Calculated properties

Compound	Symmetry	Method	Remark	Result	measured
tetragonal Ni2TaCd	P4/mmm	PBEsol	-	elastic Debye temperature θD 301.9 K	-
Ca3WO6	Fm-3m	r²SCAN	doubtful	electron band mass 0.90 m₀	-
rhombohedral sodium yttrium chloride	R-3	PBEsol	-	mean atomic volume 26 Å3/atom	Na3YCl6 (P21/c): volume 25.23 Å³/atom (293 K, diffraction)
tetragonal La5BaO8	I-4	PBEsol	-	near-Fermi-level density of states (DOS, window half-width ≈ 0.4 eV) 0.494 states/eV per atom	-